Calculated properties

1. chalcopyrite ZnSnAs$_{2}$, Co on the Zn site (Co$_{\mathrm{Zn}}$), 1 out of 10: DFT-LDA (remark: doubtful: it includes the strain energy of another functional's geometry) substitution energy 1.72 eV
2. orthorhombic Al3 Hf2 Ti2 (Cmmm), neutral antisite Al on the Ti sublattice (Al$_{\mathrm{Ti}}$), 28-atom host supercell: r2SCAN meta-GGA D(E) averaged from about 0.4 eV below to about 0.4 eV above E$_{F}$ 0.579 states/eV per atom
3. LiNbO2 (R3m), (11-20) surface, 5.8 Å film: GGA-PBEsol E$_{vac}$ − E$_{VBM}$ 3.08 eV
4. Na2TlPO4 (I-42m): MS0 (remark: doubtful) hole conductivity effective mass (directional harmonic mean) 0.864 mₑ
5. trigonal Ir7 Rh2(11$\bar{2}$0) (P$\bar{3}$1m), thickness t = 9.4 Å: vdW-DF2 work function φ 5.18 eV
6. orthorhombic S2 Se2 Sn1 Zr1 (Pmn2$_{1}$), isolated sheet, 3 monolayers: MS-B86bl E$_{vac}$ − E$_{VBM}$ 6.14 eV
7. triclinic F6 Rb3 Rh1 (P$\bar{1}$): GGA-PBEsol length of lattice vector a 6.169 Å, lattice parameter b 6.308 Å, lattice parameter c 6.347 Å
8. monoclinic Bi3 In1 Sb2 Te9 (Cm), isolated sheet, 1 monolayer: HSE06+D3(BJ) computed minimum direct band gap 1.140 eV, hole conductivity effective mass (directional harmonic mean) 0.461 mₑ
9. tetragonal N5 Nb3 Ti2 (I4/mmm): SevenNet-0 (machine-learned potential) stiffness matrix element C44 64.45 GPa, Poisson's ratio (Hill) 0.331, aggregate compressional wave velocity V$_{P}$ 7.781 km/s, transverse acoustic velocity v$_{T}$ in polycrystalline form 3.909 km/s, Debye characteristic temperature from elastic data 595.1 K
10. tetragonal In1 Pd7 Sb2 (I4/mmm): PET-MAD-S 1.6 (machine-learned potential) shear modulus (VRH average) 36.65 GPa, Young's modulus E in the Hill approximation 100.2 GPa, stiffness matrix element C11 152.6 GPa, stiffness matrix element C12 107.0 GPa, stiffness matrix element C13 115.9 GPa, stiffness matrix element C33 154.1 GPa
11. hexagonal Ag3 Ca1 Ga2 (P6/mmm), neutral N in an interstitial position (N$_{\mathrm{i}}$), 36-atom supercell, elemental reference states: HSE06 hybrid DFT (remark: doubtful: it includes the strain energy of another functional's geometry) ΔE$_{f}$ 0.74 eV
12. CaNbO4 (P-1): GGA-PBEsol static dielectric constant ε$_{0}$ 11.1
13. Cl2 Ge1 Y2, neutral vacancy on the Y sublattice (V$_{\mathrm{Y}}$) in a sheet, 45-atom supercell, elemental reference states: r2SCAN meta-GGA ΔE$_{f}$ 4.89 eV
14. Hf2 Si2 Ta1, (100)-oriented film, film thickness ~14 Å, plane indexed on the ordered lattice, Ti replacing the outermost Hf atoms: GGA-PBEsol total magnetic moment per atom 0.04 μB per atom
15. hexagonal C2 Cr4 P1 Zn1 (P$\bar{6}$m2): PBEsol+DMFT largest paramagnetic-state d-shell local moment at long times 0.360 μB, maximum equal-time d-shell moment 1.948 μB, quasiparticle mass enhancement factor m*/m$_{b}$ 1.356
16. monoclinic Al4 Ba1 Ca1 O8 (Pm): HSE06 hybrid DFT average distance from Ca to its 7 nearest neighbors 2.532 Å, average distance from Ba to its 7 nearest neighbors 2.598 Å
17. tetragonal Ge2 Mn2 Y1 (I4/mmm), neutral native Y interstitial (Y$_{\mathrm{i}}$), 25-atom supercell, elemental reference states: DFT-LDA (remark: doubtful: it includes the strain energy of another functional's geometry) ΔE$_{f}$ 1.98 eV
18. cubic Mn1 Ta3 (Pm$\bar{3}$n), neutral antisite Ta on the Mn sublattice (Ta$_{\mathrm{Mn}}$), 32-atom host supercell: PBEsol+DMFT largest paramagnetic-state d-shell local moment at long times 0.880 μB, maximum equal-time d-shell moment 2.249 μB
19. orthorhombic Mo1 Se8 V1 W2 (Pmm2): HSE06 hybrid DFT (remark: doubtful: a missing or small moment may come from starting with too little spin, or none) D(E) averaged from about 0.4 eV below to about 0.4 eV above E$_{F}$ 0.244 states/eV per atom
20. monoclinic Cd1 Mg4 O6 Zn1 (Cm): r2SCAN meta-GGA average distance from Zn to its 4 nearest neighbors 2.013 Å, average distance from Mg to its 4 nearest neighbors 1.976 Å
21. tetragonal Pb1 Se2 Sr1 (P4/mmm): r2SCAN+SOC (remark: doubtful: it includes the strain energy of another functional's geometry) formation energy -1.48 eV per atom
22. trigonal Cl6 Cr1 Cs1 V1(11$\bar{2}$0) (P312), thickness t = 12.4 Å: HSE06 hybrid DFT surface formation energy 0.23 J m-2
23. Zr5AlSn2 (C2/c), neutral Zr interstitial, 32-atom cell: r2SCAN meta-GGA D(E) averaged from about 0.4 eV below to about 0.4 eV above E$_{F}$ 0.758 states/eV per atom
24. orthorhombic Al1 Au2 Zn2(110) (Cmc2$_{1}$), thickness t = 12.5 Å: optB88-vdW (remark: doubtful: the cells may differ in a second way, such as a distortion that only some of them made, so their differences needn't come from the stated change) work function φ 4.67 eV
25. monoclinic Mo1 Re1 Se4 (Cm), isolated sheet, 2 monolayers: r2SCAN+D3(BJ) (remark: doubtful: the average over energy may be far from the value at the Fermi level itself, and can even change the other way) D(E) averaged from about 0.2 eV below to about 0.2 eV above E$_{F}$ 0.473 states/eV per atom
26. Y2Sc2Ge2N (I4/mmm), neutral Y-on-Sc antisite, 35-atom cell, from the pure elements: r2SCAN meta-GGA ΔE$_{f}$ 0.85 eV
27. tetragonal Br4 K2 Pt1 (P4/mmm): GGA-PBEsol length of lattice vector a 7.313 Å, calculated density 4.243 g/cc, ⟨d$_{NN}$⟩ 2.703 Å, mean nearest-neighbor distance d$_{NN}$(Br) 2.433 Å [observed: a = 7.35, c = 4.326 Å (cell quoted from ICSD 6063)]
28. cubic Co1 Ir1 Sc1 Ti1 (F$\bar{4}$3m), W on the Ti site (W$_{\mathrm{Ti}}$), 1 out of 8: GGA-PBEsol length of lattice vector a 6.170 Å, average nearest-neighbor distance at the 8-coordinate dopant site 2.653 Å, relative change in volume per atom 0.229 %
29. triclinic Ge4 Nb2 Si2 Ta1 (P1): r2SCAN meta-GGA B$_{0}$ 167 GPa
30. rhombohedral In1 O3 Sc1 (R3m): HSE06 hybrid DFT computed bandgap 3.78 eV
31. rhombohedral Hf2 In1 N1 (R$\bar{3}$m): GGA-PBEsol D(E) averaged from about 0.4 eV below to about 0.4 eV above E$_{F}$ 0.374 states/eV per atom
32. BiSeI (P21/m), sheet, 2 layers: r2SCAN+D3(BJ) cleaving energy 0.22 J m-2